PBEsol predicts that GaAl2As2Sb [I-4m2] has a unit-cell edge length a of 4.132 angstrom, a cell parameter along the c axis of 17.51 angstrom, a volumetric mass density of 4.392 g/cc and an average nearest-neighbor distance of 2.507 angstrom. MACE-MPA-0 (machine-learned potential) gives AgAu3Sn [Cm] a K_0 of 93 GPa. rev-vdW-DF2 predicts that LaRh2AsP [I4mm] has an electronic density of states near the Fermi level (within about 0.2 eV) of 0.742 states/eV per atom. PBEsol gives Ag2ScPd2 [C2/m] a volumetric mass density of 9.666 g/cc, an average nearest-neighbor distance of 2.761 angstrom, a unit-cell edge length a of 8.747 angstrom, a lattice parameter b of 4.010 angstrom, a cell parameter along the c axis of 6.212 angstrom and a ∠(a, c) of the conventional cell of 131.7 degrees. HSE06 gives barium monoferrite (BaFe2S4) [I4/m] (remark: without LO-TO splitting) a top zone-centre optical mode of 398 cm⁻¹. PET-OMAD-S (machine-learned potential) gives Ga2Al2N3Sb [Cmm2] a volume of 14.5 Å³ per atom. r2SCAN gives 2H-SiC [P63mc] (-4.5% uniaxial strain along [0001]) an average lateral strain of 0.430 %. HSE06 predicts that SrTiPt2In [I-4m2] has a computed band gap of 0.00 eV. PBEsol gives CdZnSe2 [P-4m2] (+2% biaxial strain in (001), no Poisson relaxation) a computed band gap of 0.62 eV. Measurements on unstrained CdZnSe2 (alloy, F-43m) find a band gap of 2.1 eV (experimental value quoted from Adachi's 2009 compilation). r2SCAN predicts that In3Al5P6As2 [R3m] has an average electron effective mass of 0.36 m_0. PBEsol predicts that Ni4SiAs3 [P-6m2] has a formation energy of -0.37 eV atom⁻¹. MACE-MPA-0 (machine-learned potential) gives Ga5Al3N6As2 [P3m1] a volume of 13.7 Å³ per atom. LDA gives NiCuTe [F-43m] (ε_biax = -2% in the (001) plane) (remark: without LO-TO splitting) a top zone-centre optical mode of 236 cm⁻¹. r2SCAN predicts that Rb2HgSe2 [I4/mmm] has a lowest zone-centre optic mode frequency (negative when imaginary) of 11.68 cm⁻¹. r2SCAN predicts that Mg2HfO4 [C2/m] (-0.75% biaxial strain in the (100) plane) has a lowest zone-centre optic mode frequency (negative when imaginary) of 147.4 cm⁻¹, a relative permittivity ε_r (electronic contribution, averaged over directions) of 3.201 and a directionally averaged long-wavelength refractive index of 1.789. LDA gives Fr2KLuI6 [Fm-3m] a formation energy of -1.73 eV atom⁻¹. r2SCAN gives SrAgIn [Imm2] (-0.75% biaxial strain in the (001) plane) a lowest zone-centre optic mode frequency (negative when imaginary) of 54.94 cm⁻¹. r2SCAN gives SrPtZn2 [R-3m] a basal-plane ρλ of 10.63 10⁻¹⁶ Ω m² and a ρλ figure of merit for c-axis transport of 39.38 10⁻¹⁶ Ω m². PET-OMAD-S (machine-learned potential) predicts that TaNb2Au6Al3 [Cmmm] has a K_0 of 161 GPa. PBEsol predicts that AuPbSb [F-43m] (remark: doubtful) has an electronic density of states near the Fermi level (within about 0.4 eV) of 0.320 states/eV per atom. LDA predicts that full-Heusler TaFe2Al [Fm-3m] (at 8 gigapascals) has a computed band gap of 0.27 eV. r2SCAN gives SrScInO4 [Cmc21] a formation energy of -2.90 eV atom⁻¹. HSE03 predicts that Ba2As [I4/mmm] (ε_biax = +1.5% in the (100) plane) has a computed band gap of 0.00 eV. SevenNet-l3i5 (machine-learned potential) predicts that Cu2Au2SnPbO4 [C2] has a K_0 of 37 GPa. HSEsol+SOC predicts that V3Nb3Ir2 [R32] has an electronic density of states near the Fermi level (within about 0.2 eV) of 0.383 states/eV per atom. PBEsol gives CaMg3H4As4 [P2] a computed band gap of 0.88 eV. r2SCAN predicts that Ni6GeAs [P4/mmm] has a volume of 11.1 Å³ per atom. PET-OMat-S (machine-learned potential) gives CoRu7 [Fm-3m] (remark: without LO-TO splitting) a top zone-centre optical mode of 191 cm⁻¹. LDA predicts that Cr6MnCoSn4 [I4mm] has a formation energy of 0.27 eV atom⁻¹. PET-MAD-S 1.6+D3(BJ) (machine-learned potential) gives NaAg4Cl5 [I4/mmm] (+0.75% uniaxial strain parallel to [001]) a volume of 21.1 Å³ per atom. SevenNet-l3i5 (machine-learned potential) predicts that Na3HgF6 [R3] has a volume of 15.0 Å³ per atom. HSE06 gives Al6NP2As3 [P3m1] a computed minimum direct energy gap of 0.808 eV.